Simulation summary

As measured, Cu (Fm-3m) has a = 3.61 Å (fcc, 298 K). We ran revTPSS on Cu and found that its lattice constant a is 3.557 Å.

Measurements on UAs2 (P4/nmm) find a = 3.954, c = 8.116 Å (Cu2Sb type (C38), X-ray powder diffraction). We ran DFT (PBE) on UAs2 (P4/nmm) and found that its lattice constant a is 3.965 Å and its lattice constant c is 8.076 Å.

Experiment gives Ni2TiSn (Fm-3m) a = 6.095 Å (full-Heusler cubic, powder). We ran OFR2 on L21 Ni2TiSn and found that its lattice constant a is 6.045 Å.

When NbIr (P4/mmm) is measured, a = 2.848, c = 3.863 Å (diffraction). When NbIr (P4/mmm) is calculated with AM05, the lattice constant a is 2.835 Å and the lattice constant c is 3.850 Å.

Experimentally, PtGe (Pnma) has a = 5.719, b = 3.697, c = 6.084 Å (diffraction, on the paper's own axes). We ran r²SCAN0 on MnP-type PtGe and found that its lattice constant a is 5.736 Å, its lattice constant b is 3.666 Å and its lattice constant c is 6.089 Å.

Measurements on CdSe (P63mc) find a = 4.3, c = 7.002 Å (wurtzite). We ran r²SCAN0 on wurtzite CdSe and found that its lattice constant a is 4.326 Å and its lattice constant c is 7.044 Å.

When Ni2Si (Pnma) is measured, a = 4.992 Å (orthorhombic Pnma, Pnma setting, diffraction, on the paper's own axes). We ran PBE+D3 on Ni2Si (Pnma) and found that its lattice constant a is 4.918 Å, its lattice constant b is 3.701 Å and its lattice constant c is 7.008 Å.

In experiments on GdPt (Pnma), a = 7.164, b = 4.458, c = 5.574 Å (diffraction, on the paper's own axes). We ran PBE0 on GdPt (Pnma) and found that its lattice constant a is 7.116 Å, its lattice constant b is 4.574 Å and its lattice constant c is 5.598 Å.